DFT results

compound & space group & case & method & remark & result & experiment \\
\hline
CsRbSn2O3 & R-3m & neutral Sn vacancy, 28-atom cell & LDA & doubtful: the moment doesn't fit the electron count, so bands are partly filled on this k-mesh & calculated largest E_g near the Fermi energy 1.612 eV; calculated highest occupied to lowest unoccupied eigenvalue gap 0.000 eV & - \\
tetragonal SnAg2BeS4 & I-4 & substitutional germanium impurity at the tin site (GeSn), 1 in 4 & LDA+U & - & calculated largest E_g near the Fermi energy 0.975 eV; calculated highest occupied to lowest unoccupied eigenvalue gap 0.975 eV & - \\
cinnabar-type CdTe & P3121 & Zn substituting for Cd, 1 in 12 & B1WC & - & calculated largest E_g near the Fermi energy 0.823 eV; calculated highest occupied to lowest unoccupied eigenvalue gap 0.823 eV & undoped CdTe (sphalerite, F-43m): band gap 1.5 eV (at Γ) \\
cubic NbCrBa2O6 & Fm-3m & neutral oxygen-site vacancy (VO), 40-atom cell & r²SCAN+rVV10 & not the ground state; doubtful & calculated largest E_g near the Fermi energy 0.239 eV & - \\
monoclinic B7P4AsSb2 & Cm & - & r²SCAN & - & calculated largest E_g near the Fermi energy 0.860 eV; calculated highest occupied to lowest unoccupied eigenvalue gap 0.860 eV & - \\
trigonal Mg2CaPAs & P3m1 & neutral calcium-site vacancy (VCa), 45-atom cell & r²SCANh & - & calculated largest E_g near the Fermi energy 1.873 eV; net spin magnetization integrated over the cell 2 Bohr magnetons; largest local spin magnetic moment μ_spin 0.101 Bohr magnetons & - \\
eulytite (Bi4Si3O12) & - & - & RS-DDH & - & calculated largest E_g near the Fermi energy 6.176 eV; calculated highest occupied to lowest unoccupied eigenvalue gap 6.176 eV & optical gap 4.35 eV (single crystal, transmission cut-off wavelength) \\
trigonal ZrAgKF6 & P312 & - & LDA & doubtful: it relaxed to a cell whose proportions differ from the given one's by over 8% & calculated largest E_g near the Fermi energy 3.095 eV; calculated highest occupied to lowest unoccupied eigenvalue gap 3.095 eV & - \\
trigonal PdLiKCl6 & P312 & neutral argon at an interstitial site (Ar(i)), 27-atom cell & PBE0 & - & calculated largest E_g near the Fermi energy 3.457 eV; calculated highest occupied to lowest unoccupied eigenvalue gap 3.457 eV & - \\
trigonal Sn2Zr2S3Se5 & P3m1 & - & optB86b-vdW & - & calculated largest E_g near the Fermi energy 0.300 eV; calculated highest occupied to lowest unoccupied eigenvalue gap 0.300 eV & - \\
chalcopyrite GaCuTe2 & - & substitutional selenium impurity at the copper site (SeCu), 1 in 16 & PBEsol & - & calculated largest E_g near the Fermi energy 0.349 eV; calculated highest occupied to lowest unoccupied eigenvalue gap 0.000 eV & undoped GaCuTe2 (chalcopyrite, I-42d): band gap 1.2 eV (300 K) \\
CdSiP2 chalcopyrite & - & - & MVS & - & calculated largest E_g near the Fermi energy 1.801 eV; calculated highest occupied to lowest unoccupied eigenvalue gap 1.801 eV & band gap 2.2 eV \\
trigonal IrCuK2H6 & P-3m1 & neutral copper-site vacancy (VCu), 60-atom cell & DD-PBE0 & - & calculated largest E_g near the Fermi energy 2.618 eV; net spin magnetization integrated over the cell 1 Bohr magnetons; largest local spin magnetic moment μ_spin 0.604 Bohr magnetons & - \\
Ca3RuO6 & R-3 & F substituting for O (site 2 of 2), 1 in 24 & HSE06 & doubtful & calculated largest E_g near the Fermi energy 1.134 eV & - \\
BeZnI4 & I222 & Cd substituting for Zn, 1 in 8 & DD-RSH-CAM & - & calculated largest E_g near the Fermi energy 5.612 eV; calculated highest occupied to lowest unoccupied eigenvalue gap 5.612 eV & - \\
γ-Ni2SiO4 & - & substitutional cadmium impurity at the nickel site (CdNi), 1 in 8 & HISS & - & calculated largest E_g near the Fermi energy 5.741 eV; calculated highest occupied to lowest unoccupied eigenvalue gap 5.741 eV; net spin magnetization integrated over the cell 14 Bohr magnetons; largest local spin magnetic moment μ_spin 1.774 Bohr magnetons & - \\